Simulation summary

At the GLLB-SC level, hexagonal Na3Sb (P63/mmc) shows a computed band gap of 1.90 eV. In the lab, it shows a band gap of 1.1 eV (hexagonal, Na3As type, n-type).
According to LDA, Zr<sub>3</sub>TiN<sub>2</sub>(010) (Amm2) (15.4 Å slab) has a computed band gap of 0.00 eV.
At the GGA-PBE level, W<sub>2</sub>MoGeSi<sub>5</sub>(010) (Cm) (6.8 Å slab) shows a computed band gap of 0.00 eV.
According to HSE06@PBE, Li<sub>3</sub>LaCSe (P3m1) (remark: doubtful: the step to a band edge, which was taken from another method's bands, may not hold here) has a computed band gap of 2.53 eV.
At the HSE level, the (100) surface of OsRuAl4 (C2/m) (4.2 Å film) shows a computed band gap of 0.00 eV.
According to revPBE, RhCuAl<sub>4</sub> (I422) has a computed band gap of 0.00 eV.
According to HSE, a freestanding sheet of InGaSSe has a computed band gap of 2.93 eV.
According to WC, MgCdZnTe<sub>3</sub> (P3m1) has a computed band gap of 1.01 eV.
According to LDA, CaPd<sub>2</sub>Ge<sub>2</sub> (I4/mmm) has a computed band gap of 0.00 eV. Experimentally, CaPd2Ge2 (I4/mmm) has a band gap of 0 eV (a metal, no gap).
According to PBE+D3, In<sub>3</sub>AlP<sub>2</sub>As<sub>2</sub> (Pm) has a computed band gap of 0.45 eV.
According to r²SCAN, ZrSiC<sub>2</sub> (P3m1) has a computed band gap of 1.37 eV.
According to r²SCAN, a freestanding sheet of Si<sub>3</sub>H (Br substitution at the outermost H sites) has a computed band gap of 1.10 eV.
At the PBE0@PBE level, a freestanding sheet of α-germanium monoselenide (Pnma) (2-layer) shows a computed band gap of 2.12 eV. In the lab, GeSe (Pnma) shows a band gap of 1.26 eV (nanostructure, 4 layers, diffuse reflectance).
At the GGA-PBE level, Sn<sub>2</sub>Ge<sub>2</sub>TeSe<sub>3</sub> (Cm) shows a computed band gap of 0.37 eV.
According to LDA, a freestanding sheet of lead dibromide (Cmce) (3-layer) has a computed band gap of 2.37 eV. When bulk PbBr2 (Pnma) is measured, the optical gap is 3.97 eV (8 K, polarized reflectance).
At the RPBE level, V<sub>2</sub>RuCoSi<sub>2</sub>(100) (Pmn2<sub>1</sub>) (7.4 Å slab) shows a computed band gap of 0.00 eV.
According to HSEsol, AuPS4 (I-4) (remark: doubtful: the step to a band edge, which was taken from another method's bands, may not hold here) has a computed band gap of 0.53 eV.
According to HSE03, lanthanum scandate (P3m1) has a computed band gap of 4.90 eV. Measurements on LaScO3 (Pnma) find a band gap of 6.0 eV (onset of optical conductivity).
At the GGA-PBE level, corundum-type gallia(0001) (4.5 Å slab) shows a computed band gap of 2.50 eV. Measurements on bulk Ga2O3 (α, corundum, R-3c) find a band gap of 5.1 eV.
At the GGA-PBEsol level, B<sub>3</sub>NP<sub>2</sub> (Imm2) shows a computed band gap of 0.55 eV.
At the HSE06@PBE level, orthorhombic germanium monosulfide shows a computed band gap of 1.66 eV. In experiments on GeS (Pnma), the band gap is 1.77 eV (B16).
At the r2SCANh level, a sheet of CoC2N2S2 (C2/m) (3 layers) shows a computed band gap of 1.93 eV. When bulk CoC2N2S2 (C2/m) is measured, the band gap is 3.2 eV (powder, diffuse reflectance).
According to HSE, Li4C2PN3 (Amm2) has a computed band gap of 3.00 eV.
According to r2SCAN+rVV10, LiFeP(100) (P4/nmm) (3.6 Å slab) (remark: doubtful) has a computed band gap of 0.00 eV.
At the PBE0@PBE level, rock-salt AgCl (Fm-3m) shows a computed band gap of 3.14 eV. As measured, AgCl (Fm-3m) has a band gap of 3.25 eV (0 K, indirect).
According to GGA-PBEsol, LuYOsAg (F-43m) has a computed band gap of 0.00 eV.
At the revPBE+D3(BJ) level, Al4As3P (P-43m) shows a computed band gap of 1.34 eV.
At the GGA-PBE level, Cd<sub>2</sub>Zn<sub>3</sub>S<sub>4</sub>Se(11-20) (R3m) (4.0 Å slab) shows a computed band gap of 2.42 eV.
According to r²SCAN, zinc metagermanate (C2/c) has a computed band gap of 2.74 eV.
At the GW (G₀W₀@PBE) level, GeSi<sub>3</sub> (C2/m) shows a computed band gap of 0.93 eV.
According to LDA, Y3ScIn2N6 (Pmmm) has a computed band gap of 0.38 eV.
At the r²SCAN level, the (001) surface of In (I4/mmm) (11.3 Å film) shows a computed band gap of 0.00 eV. In experiments on bulk In (I4/mmm), the band gap is 0 eV (a metal, no gap).